DFT results

## orthorhombic CdCu₃EuNi₂ in Pnma, orthorhombic
PBE+U results
largest on-site spin moment: 6.690 Bohr magnetons

## orthorhombic CoCrO₄ (cobalt chromate) in Pnma, orthorhombic, shear strain of +4.5% between the [001] and [100] directions
DFT (PBEsol) results
largest on-site spin moment: 0.639 Bohr magnetons
E_strain: 3.738 meV atom⁻¹
shear component of the stress tensor: 2.584 GPa

## orthorhombic NiCrO₄ (nickel chromate) in Cmcm, orthorhombic
DFT (PBEsol) results
largest on-site spin moment: 1.388 Bohr magnetons

## cubic double perovskite strontium nickel tungstate
DFT (PBEsol) results
largest on-site spin moment: 1.607 Bohr magnetons
measured: Sr2NiWO6 (I4/m): ordered moment = 1.9 μB (for Ni, give or take 0.2, at 1.5 K, by neutron diffraction, on a powder)

## trigonal CoOSZn in P3m1, trigonal
PBE+U results
largest on-site spin moment: 2.588 Bohr magnetons

## orthorhombic La₃Ni₂O₈Sr in Amm2, orthorhombic
r2SCAN meta-GGA results
largest on-site spin moment: 1.470 Bohr magnetons

## orthorhombic Gd₃Ge₂Ni in Pnma, orthorhombic
PBE+U results
largest on-site spin moment: 7.010 Bohr magnetons

## tetragonal LaMn₂NaO₆ in P4/mmm, tetragonal, +1.6% [110] uniaxial strain
DFT (PBEsol) results
remark: not the ground state
largest on-site spin moment: 2.634 Bohr magnetons
E_strain: 2.100 meV atom⁻¹
stress along the uniaxial loading direction (positive for tension): 4.137 GPa